Computed values

With SG4, we obtain for Ga2 O1 Ti6 (Fm3̄m) a longitudinal wave velocity of the polycrystalline aggregate of 6.332 km s⁻¹, a polycrystalline transverse sound velocity of 3.251 km s⁻¹ and a Debye temperature from elastic wave velocities of 445.1 K. Calculations on Br1 Li1 O2 (P4₂/ncm) with r²SCAN+D3(BJ) yield a theoretical smallest direct gap of 1.929 eV. With WC, we obtain for Al2 Co1 Cu1 Ir2 Ti2 (P4̄m2) (two-up, one-down spin sequence) an average DOS within approximately ±0.4 eV of the Fermi level of 0.574 states/eV per atom, a spin polarization P close to the Fermi level of 6.34 %, a largest local spin magnetic moment μ_spin of 1.004 μB and an E − E(parallel-spin start) of 20.16 meV per Co atom. Calculations on GdCdAsO (P4/nmm) (-0.8% biaxial strain in the (001) plane) with PBEsol yield a net magnetization of 1.75 μB/atom. With EV93, we obtain for C₁₂H₁₂CrO₆ (R3) (at 1 GPa) (remark: doubtful: the result may have an error that comes from the set-up or the analysis) a me* of 6.22 m0. Calculations on Ge4 Mo1 Ti2 V4 W1 (Cm) with AM05 (remark: doubtful: it includes the strain energy of another functional's geometry) yield a heat of formation of -0.18 eV/atom. With LDA, we obtain for 1T-CrS₂ an average DOS within approximately ±0.2 eV of the Fermi level of 0.744 states/eV per atom, a Fermi-surface average of vF of 2.448 10⁵ m/s, a spin polarization P close to the Fermi level of 84.02 % and a largest local spin magnetic moment μ_spin of 2.114 μB. With r2SCAN, we obtain for C2 Ga1 W3 (P6₃/mmc) (at 12 GPa) a cell volume per atom of 11.9 Å³ per atom. With r²SCAN+SOC, we obtain for B1 S2 Se1 Y4 (P2/m) an average DOS within approximately ±0.4 eV of the Fermi level of 0.276 states/eV per atom. Calculations on Nb2 Se1 (P4/nmm) with HSE06+D3(BJ) yield a lowest zone-center optical phonon frequency (negative if imaginary) of 64.95 cm^-1. Calculations on Ga5 Zr3 (Pmmm) with PBEsol yield a heat of formation of -0.60 eV/atom. With HSE06, we obtain for Al4 As4 In1 Sb1 (R3m) ((0001) plane strained biaxially by -1%) an a-axis lattice constant of 4.100 Å, a c-axis lattice parameter of 51.10 Å, a ρ of 4.314 g/cm^3, an average nearest-neighbor distance of 2.487 Å, a shortest As–X distance (X in the first shell) of 2.444 Å and a maximum first-shell bond length around arsenic of 2.637 Å. Calculations on Bi2 Cl1 La1 O4 (P4/mmm) ((001) plane strained biaxially by -0.5%) with PBEsol yield a directional harmonic mean hole mass ⟨1/mh*⟩⁻¹ of 0.960 m0, a median optical transition energy of 6.059 eV, an energy relative to the unstrained structure of 0.703 meV atom⁻¹ and an average in-plane stress (tensile positive) of -1.096 GPa. Calculations on La1 Sb1 (Pm3̄m) (same cell size and shape as LaAs) with MS0 yield an average DOS within approximately ±0.2 eV of the Fermi level of 0.802 states/eV per atom and a Fermi-surface average of vF of 4.071 10⁵ m/s. With EAM (force field), we obtain for CoAg6Al (P4/mmm) (+0.75% biaxial strain in the (001) plane) a cell volume per atom of 16.3 Å³ per atom. Calculations on Cd1 In1 Pd1 Pt1 (Pmmm) with PET-OMAD-S (machine-learned potential) (remark: without LO-TO splitting) yield a highest phonon wavenumber at q = 0 (without LO–TO splitting) of 182 cm^-1. With PET-OMat-S (machine-learned potential), we obtain for C1 Hf1 N3 Zr3 (P4/mmm) a C44 of 127.2 GPa, a νH of 0.239, a longitudinal wave velocity of the polycrystalline aggregate of 7.148 km s⁻¹, a polycrystalline transverse sound velocity of 4.186 km s⁻¹ and a Debye temperature from elastic wave velocities of 599.6 K. Calculations on Cd1 Pb1 Se3 Sn1 (P3m1) with r2SCAN yield a directional harmonic mean hole mass ⟨1/mh*⟩⁻¹ of 0.365 m0. With LDA, we obtain for Co2ClI5 (Amm2) (remark: doubtful: the gap is so narrow that the bands may be inverted) a directional harmonic mean hole mass ⟨1/mh*⟩⁻¹ of 3.720 m0. With r²SCAN-L, we obtain for Np1 P1 (Fm3̄m) a cell volume per atom of 23.2 Å³ per atom. Calculations on Pt2 Sm1 Zn2 (P4/mmm) with r2SCAN yield a C13 of 94.32 GPa, a C33 of 235.0 GPa, a C44 of 38.10 GPa, a largest local spin magnetic moment μ_spin of 5.567 μB, a νH of 0.348 and a longitudinal wave velocity of the polycrystalline aggregate of 3.713 km s⁻¹. Calculations on Al3 N4 Ti1 (Pm3̄m) (same cell size and shape as Al₃InN₄) with r2SCAN yield an average nearest-neighbor distance of 2.124 Å and an average Ti-site bond length (6 nearest neighbors) of 2.124 Å. Calculations on Ge6 S1 Se6 Sn2 Te1 (Imm2) with BLYP yield a theoretical VBM–CBM gap of 0.61 eV. Calculations on VCu2 (Immm) with PBEsol yield a heat of formation of 0.12 eV/atom. With r2SCAN, we obtain for Cd1 In2 O4 (P4̄2m) a bulk modulus B0 of 72 GPa. Calculations on Br1 N1 Zr1 (R3̄m) with HSE06+D3(BJ) yield a theoretical VBM–CBM gap of 2.39 eV. Calculations on C₁₆H₂₄B₂P₂ (P1̄) (at 0.5 GPa) with HISS yield a theoretical VBM–CBM gap of 5.33 eV. Calculations on U3O8 (P-62m) with PBEsol yield a cell volume per atom of 14.8 Å³ per atom. In experiments on U3O8 (C222), the volume is 15.08 Å³/atom (diffraction). Calculations on Pb4SiGe3 (R3m) with HSE06 yield a theoretical VBM–CBM gap of 0.00 eV. With HSE06, we obtain for Mg4Pt2Ag (R-3m) a theoretical VBM–CBM gap of 0.00 eV. With MGGAC, we obtain for HgI (I4/mmm) (-1% biaxial strain in the (001) plane) a theoretical smallest direct gap of 2.719 eV. With rev-vdW-DF2, we obtain for In3GaSe3S (R3m) (remark: doubtful: the gap is so narrow that the bands may be inverted) a directional harmonic mean hole mass ⟨1/mh*⟩⁻¹ of 0.096 m0.